First-principles data

Within BEEF-vdW, a 2D form of Sn2S3 [P21/m] (1 layer) is found to have a cleaving energy of 0.22 J/m².
A V_Rh[0] center (next to 7 Al and 1 Ti) in TiRh6Al5 [Cmmm] (36-atom cell) was studied in rev-vdW-DF2, where its density of states within about 0.4 eV of the Fermi energy equals 0.388 states/eV per atom.
Within DFT (LDA), SrCaMg4Al4N8 [P1] is found to have a harmonic average of the effective mass of holes over crystal directions of 1.190 m0.
A neutral F vacancy in CsSnF2Br [Cm] (35-atom cell) was studied in B3PW91 (remark: doubtful), where its calculated widest gap in the density of states around EF equals 2.116 eV.
Within PBEsol+U, U3O8 [Cmmm] (remark: doubtful) is found to have a density of states within about 0.4 eV of the Fermi energy of 0.256 states/eV per atom and a spin polarisation near the Fermi level of 90.99 %.
Within MACE-MPA-0 (machine-learned potential), Cr4ZnC2P(11-20) [P-6m2] (7.2 Å film) is found to have a specific surface energy of 2.05 J/m².
Co2Si3 [P-3m1] was studied in SevenNet-l3i5 (machine-learned potential), where its mean atomic volume equals 12.0 Å³/atom.
Be substituting for Al (4-fold site) in Ca2Al2O5 [Ima2] (1 in 8) was studied in hybrid DFT (HSE06) (remark: doubtful: it includes the strain energy of another functional's geometry), where its substitution energy equals 4.27 eV.
MnFe [R-3m] was studied in PBEsol+DMFT, where its max. long-lived d moment (PM state) equals 1.963 μB and its highest instantaneous on-site magnetic moment of the d electrons equals 2.678 μB.
A V_Cu[0] center (5-fold site) in La2PdCu3Ge4 [P-4m2] (30-atom cell, from the pure elements) was studied in DFT (r2SCAN), where its formation energy equals 0.95 eV.
Within DFT (PBEsol), Cd2Mg5ZnTe8 [Amm2] is found to have an electron band mass of 0.14 m0.
V4Fe5Al [P4/mmm] was studied in PBEsol+DMFT, where its calculated bandgap energy equals 0.00 eV.
alpha-CuAlBr4 [P-42c] was studied in PET-OMAD-S (machine-learned potential), where its ΔHf equals -0.94 eV per atom.
A P_i[0] center in YbP [Fm-3m] (32-atom cell, Yb-rich) was studied in DFT (r2SCAN) (remark: doubtful), where its formation energy equals 2.65 eV.
Within SOGGA, a Ga_Sb[0] center (next to 1 Al and 3 Ga) in Ga4Al2P3Sb3 [Pm] (24-atom cell, from the pure elements) (remark: doubtful) is found to have a formation energy of 0.71 eV.
SnS(100) [I4/m] (16.6 Å film) was studied in WC, where its calculated direct gap Eg,dir equals 1.484 eV. Measurements on bulk SnS (alpha-SnS, orthorhombic Pnma) find a smallest direct gap of 1.3 eV (single crystal, 300 K, spectroscopic ellipsometry).
Within hybrid DFT (HSE06), a Rh_Ti center in ramsdellite TiO2 (1 in 8) (remark: doubtful) is found to have a calculated widest gap in the density of states around EF of 1.835 eV. Experimentally, TiO2 (TiO2(B)) has a band gap of 3.0 eV (n-type).
The (100) surface of TiCoNiZn [I-4m2] (5.8 Å film) was studied in DFT (r2SCAN), where its average nearest-neighbor distance ⟨dNN⟩ equals 2.435 Å, its film thickness t from the outermost nuclear positions equals 4.209 Å and its shortest interatomic distance equals 2.352 Å.
A 2D form of V2Pt3Se5Te5 [Cm] (1 layer) was studied in HSE06+D3(BJ), where its maximum local spin moment equals 1.451 μB.
A V_Te[0] center (next to 5 Ag and 1 Sb) in Ag3SbTe4 [C2/m] (24-atom cell) was studied in DFT (PBEsol), where its density of states within about 0.4 eV of the Fermi energy equals 0.432 states/eV per atom.
CuSO4 [P21/m] was studied in r²SCAN+D3(BJ) (remark: not the ground state), where its electron band mass equals 3.83 m0.
A Zn_Si[0] center (site 3 of 3) in Ca2Pt3ZnSi4 [P-4m2] (40-atom cell, from the pure elements) was studied in DFT (PBEsol), where its formation energy equals 0.76 eV.
Within DFT (r2SCAN), a neutral O vacancy in Ra2IrNiO6 [Fm-3m] (30-atom cell) is found to have a mean radial displacement of the defect's first coordination shell (positive outward) of 0.083 Å and a maximum host-atom displacement of 0.142 Å.
Cs2ScAgF6 [Fm-3m] was studied in SevenNet-l3i5 (machine-learned potential), where its mean atomic volume equals 19.0 Å³/atom.